{"compound": "6R-TaS₂", "system": "neutral sulfur monovacancy (site 2 of 4), 24-site supercell, μ_Ta at the Ta-rich limit", "method": "rVV10", "defect formation energy [eV]": 1.24}
{"compound": "Cd2SSe", "space_group": "P4/mmm", "system": "(110) surface, 13.8 Å film", "method": "PBEsol+D3(BJ)", "remark": "doubtful", "work function [eV]": 5.09}
{"compound": "tetragonal MoPO₅", "space_group": "P4/n", "system": "neutral molybdenum monovacancy, 28-atom host supercell, chemical potentials taken from the elemental phases", "method": "DFT-PBEsol", "defect formation energy [eV]": 9.73}
{"compound": "SrCaW2O8", "space_group": "I-4", "system": "V substituting for W (site 1 of 2), 1 in 4", "method": "DFT-PBEsol", "theoretical widest band gap in the vicinity of the Fermi level [eV]": 3.474, "theoretical energy gap between occupied and unoccupied states [eV]": 0.000}
{"compound": "rhombohedral ordered In₀.₈Ga₀.₂P", "space_group": "R3m", "system": "(11-20)-oriented surface, 6.1 Å slab", "method": "DFT-PBEsol", "ionization energy [eV]": 5.26}
{"compound": "monoclinic ordered GeSb₂Se₀.₅Te₃.₅", "space_group": "Cm", "system": "sheet, 2-layer-thick film", "method": "optB88-vdW", "remark": "doubtful", "work function [eV]": 4.42}
{"compound": "rhombohedral LiCo₃Fe₃SiGe₃", "space_group": "R3m", "method": "PET-OMat-S (machine-learned potential)", "G_VRH [GPa]": 74.55, "Young's modulus E in the Hill approximation [GPa]": 191.5, "c11 [GPa]": 270.9, "c12 [GPa]": 109.9, "c13 [GPa]": 68.87, "c33 [GPa]": 296.1}
{"compound": "MgZn2Se3", "space_group": "P3m1", "system": "neutral Mg interstitial, 24-atom cell", "method": "DFT-r2SCAN", "largest atomic shift in the host crystal [Å]": 2.586}
{"compound": "Na2S", "space_group": "Pnma", "system": "(001) surface, 12.5 Å film", "method": "HSE06@PBE", "EA [eV]": 1.78}
{"compound": "hexagonal Ti₂NCl", "space_group": "P-6m2", "system": "(11-20)-oriented surface, 7.5 Å slab", "method": "DFT (LDA)", "D(E) averaged from about 0.2 eV below to about 0.2 eV above EF [states/eV per atom]": 0.802}
{"compound": "monoclinic ordered Cs₀.₅Rb₀.₅LuSe₂", "space_group": "C2/m", "system": "(010)-oriented surface, 8.4 Å slab", "method": "DFT-PBE", "EA [eV]": 2.20}
{"compound": "HfZr2CN2", "space_group": "Imm2", "system": "(010) surface, 9.1 Å film", "method": "DFT-PBEsol", "work function [eV]": 2.56}
{"compound": "CoNi3Si8", "space_group": "Pmmm", "system": "neutral Ni vacancy (site 1 of 2), 24-atom cell", "method": "DFT-r2SCAN", "average outward displacement of the defect's nearest neighbors [Å]": -0.110, "largest atomic shift in the host crystal [Å]": 0.141}
{"compound": "trigonal In₂GaAs₂Sb", "space_group": "P3m1", "method": "DFT-r2SCAN", "D(E) averaged from about 0.4 eV below to about 0.4 eV above EF [states/eV per atom]": 0.060}
{"compound": "hexagonal ordered Hf₀.₅Zr₀.₅N", "space_group": "P-6m2", "method": "DFT-PBE", "D(E) averaged from about 0.4 eV below to about 0.4 eV above EF [states/eV per atom]": 0.264}
{"compound": "GeSi9", "space_group": "R3m", "system": "neutral Si vacancy (site 6 of 9), 40-atom cell, Si-rich", "method": "DFT-PBEsol", "defect formation energy [eV]": 3.14}
{"compound": "monoclinic CoNi₅Cu₂", "space_group": "Pm", "method": "DFT-PBEsol", "heat of formation [eV per atom]": 0.03}
{"compound": "BaPbS2", "space_group": "R-3m", "system": "(11-20) surface, 6.5 Å film", "method": "DFT-PBEsol", "theoretical E_gap [eV]": 0.58}
{"compound": "tetragonal NaCuSe", "space_group": "P4/nmm", "system": "neutral xenon interstitial defect, 24-atom host supercell, chemical potentials taken from the elemental phases", "method": "WC", "remark": "doubtful: it includes the strain energy of another functional's geometry", "defect formation energy [eV]": 5.07}
{"compound": "monoclinic ordered Hf₀.₅Ti₀.₅SSe", "space_group": "Pm", "system": "sheet, 1L", "method": "rev-vdW-DF2", "remark": "doubtful: it includes the strain energy of another functional's geometry", "heat of formation [eV per atom]": -1.34}
{"compound": "B2 TiRu", "system": "(110)-oriented surface, 10.8 Å slab", "method": "DFT-PBEsol", "D(E) averaged from about 0.2 eV below to about 0.2 eV above EF [states/eV per atom]": 0.678}
{"compound": "PbSnSSe", "space_group": "R3m", "system": "(11-20) surface, 8.5 Å film", "method": "DFT-PBEsol", "ionization energy [eV]": 4.57}
{"compound": "Sb₂SeTe₂", "system": "sheet", "method": "DFT (LDA)", "remark": "doubtful", "ionization energy [eV]": 5.26}
{"compound": "L12 ZrAl₃", "expt.": "ZrAl3 (D023 tetragonal (tI16), I4/mmm): formation enthalpy -206.4 kJ/mol (298 K, solution calorimetry in liquid Al)", "method": "PET-MAD-S 1.6 (machine-learned potential)", "heat of formation [eV per atom]": -0.51}
{"compound": "W2GeSi3", "space_group": "Amm2", "method": "PET-OMat-S (machine-learned potential)", "G_VRH [GPa]": 147.1, "Young's modulus E in the Hill approximation [GPa]": 355.2}
{"compound": "Ni", "system": "(10-10) film, ca. 9 Å thick", "method": "DFT-PBE", "work function [eV]": 4.94}
{"compound": "hexagonal CdS", "system": "(10-10)-oriented surface, 3.6 Å slab", "expt.": "CdS (P63mc): ionisation energy 7.26 eV (photoemission)", "method": "DFT-PBEsol", "ionization energy [eV]": 5.73}
{"compound": "tetradymite-type Bi₂Se₂Te", "system": "sheet, 3-layer-thick film", "expt.": "bulk Bi2Se2Te (alloy, R-3m): band gap 0.25 eV (ARPES at 10-80 K)", "method": "r²SCAN+D3(BJ)", "theoretical E_gap [eV]": 1.06}
{"compound": "MgH₂O₂", "system": "lithium substitutional on magnesium in a sheet, 1-in-7 replacement", "method": "DFT-r2SCAN", "work function [eV]": 4.65}
{"compound": "orthorhombic Al₃PN₂", "space_group": "Cmc2₁", "method": "DFT-PBE", "volume per atom [Å³ per atom]": 13.3}
{"compound": "monoclinic ordered Sn₀.₅Ge₀.₅Se₂", "space_group": "C2/m", "system": "sheet, 1L", "method": "PBE+D3(BJ)", "ionization energy [eV]": 5.69}
{"compound": "In3GaP4", "space_group": "Cm", "system": "(010) surface, 6.1 Å film", "method": "HSE06@PBE", "ionization energy [eV]": 5.91}